First-principles data

| crystal | symmetry | case | theory | remark | result | lab value |
|---|---|---|---|---|---|---|
| C20H16Br2 | #2 | at 1.5 GPa | rVV10 | - | directionally averaged hole effective mass (harmonic mean) 2.834 mₑ | - |
| Rb4ZrTiBi4 | #23 | - | PET-OMat-S (machine-learned potential) | without LO-TO splitting | top zone-centre optical mode 239 cm^-1 | - |
| ZrCu2Sn | #194 | - | r2SCAN | - | lattice constant a 4.297 Å; cell parameter along the c axis 8.437 Å; density 8.298 g/cc; mean nearest-neighbour distance 2.591 Å; minimum first-shell distance around Cu 2.482 Å; longest Cu bond length in the first coordination shell 3.028 Å | - |
| LaNiGe | #194 | - | PBEsol | - | cell volume per atom 21 Å³ per atom | - |
| AgIr2Cu21 | P2/m | - | HSE06 | - | DOS within ~0.4 eV of EF 0.319 states/eV per atom | - |
| AgScF4 | #123 | - | PBEsol | - | median of the energy distribution of optical transitions 8.947 eV | - |
| Y4LuP5 | #87 | - | r2SCAN | - | power reflection coefficient at 589 nm 36.00 %; index of refraction at 589 nm 3.277; extinction coefficient at 589 nm 1.480; index of refraction at 193 nm 1.955; extinction coefficient at 193 nm 2.022 | - |
| RuSn8 | #189 | - | PBEsol | - | cell volume per atom 25 Å³ per atom | - |
| MgIn2Se2Te2 | C2 | -3.6% biaxial strain in the (001) plane, other dimensions held | HSE06 | - | calculated minimum vertical band gap 1.810 eV; directionally averaged hole effective mass (harmonic mean) 0.267 mₑ; energy relative to the unstrained structure 20.48 meV atom⁻¹; mean in-plane normal stress in the tension-positive convention -3.050 GPa | - |
| KGeO2H | Cmcm | - | DSH | - | calculated minimum vertical band gap 5.491 eV | - |
| NaGaP | C2/m | - | TM | - | directionally averaged hole effective mass (harmonic mean) 0.601 mₑ | - |
| Mn2Co2Al7 | #12 | (001)-plane biaxial strain: +2% | mBEEF | - | DOS within ~0.4 eV of EF 0.388 states/eV per atom; spin polarization near EF -23.51 %; highest spin magnetic moment among all atomic sites 2.747 μ_B | - |
| H8NC3Cl | #14 | uniaxial strain ε = +2.4% along [010] | vdW-DF3-opt2 | - | directionally averaged hole effective mass (harmonic mean) 3.253 mₑ | - |
| Ti5Ir6Cu | #71 | - | HSE06 | - | calculated E_gap 0.0 eV | - |
| Ag2Al2S3Te | C2 | - | PBEsol | - | lowest optical phonon frequency at Γ (imaginary shown as negative) 25.16 cm^-1 | - |
| BaSrCa4P2Bi2 | I4mm | - | PBEsol | - | incompressibility 29 GPa | - |
| NbW5Mo2 | #131 | - | MS-B86bl | doubtful: it includes the strain energy of another functional's geometry | formation energy from the elements 0.0 eV per atom | - |
| TiSn3S4Se4 | #6 | +3% axial strain along [010] at fixed cross-section | HSE06 | - | calculated minimum vertical band gap 0.890 eV | - |
| Ba2AcLaO4I2 | #6 | 71% unlike-species pairs, Amm2 ordering | MACE-MPA-0 (machine-learned potential) | - | ΔE relative to the Amm2 ordered structure (53% unlike pairs) 11.39 meV atom⁻¹ | - |
| In4GaP2As3 | Cm | - | SCAN+rVV10 | doubtful: it includes the strain energy of another functional's geometry | formation energy from the elements -0.3 eV per atom | - |
| Pb3TaHf2O9 | #164 | - | MACE-MPA-0 (machine-learned potential) | - | incompressibility 164 GPa | - |
| SrSnO3 | #148 | - | rigid-ion Morse (force field) | - | cell volume per atom 15 Å³ per atom | SrSnO3 (Pnma): volume = 13.07 Å³/atom (diffraction) |
| L11 PtCu | R-3m | +1.6% biaxial strain in the (10-10) plane | HSE06 | - | calculated E_gap 0.0 eV | - |
| TiPtGe | #129 | +2.25% biaxial strain in (001), no Poisson relaxation | SCAN | - | calculated E_gap 0.0 eV | - |